Formula, Symmetry, System, Method, Remark, Result, experiment
PbVO2, No. 166, moments at tetrahedral angles, DFT-LDA, -, computed energy gap 0.00 eV, -
Cd5Se4Te, No. 160, -, DFT (PBEsol), -, volume per atom 29.4 A^3/atom, -
CoTi5, No. 65, -, r2SCAN meta-GGA, without LO-TO splitting, top zone-centre optical mode 274 1/cm, -
Mn2ZnC, R-3m, -, r2SCAN meta-GGA, -, cell length a 2.860 Å; unit cell dimension c 19.20 Å; D_calc 6.857 g/cc; mean nearest-neighbour distance 2.153 Å, -
KBaP, F-43m, -, SOGGA, without LO-TO splitting, top zone-centre optical mode 179 1/cm, -
Bi2SrO6, No. 162, pressure: 5 GPa, PET-OMAD-S (machine-learned potential), -, volume per atom 15.0 A^3/atom, Bi2SrO6 (P-31m) at ambient pressure: volume 15.77 Å³/atom (diffraction)
ZrNiO3, No. 148, -, DFT (PBEsol), -, volume per atom 11.1 A^3/atom, -
Li2CuCl3, I4/mmm, -, DFT (PBEsol), -, E_form -1.34 eV/atom, -
MnLaSi, No. 129, -, r2SCAN meta-GGA, -, net magnetization 0.98 μB per atom, saturation moment per atom 0.08 μB (PbFCl type)
VZrHfN2, No. 8, -, MACE-MPA-0 (machine-learned potential), -, bulk modulus 219 GPa, -
Bi2TiSb, No. 36, -, HSE06 hybrid DFT, -, Debye temperature from elastic constants 229.4 K, -
AlGa3P2As2, No. 42, under biaxial strain of +1% in the (100) plane, PBEsol+D3, -, total energy per atom referenced to zero strain 2.224 meV per atom; avg. in-plane stress (+ = tension) 1.654 GPa, -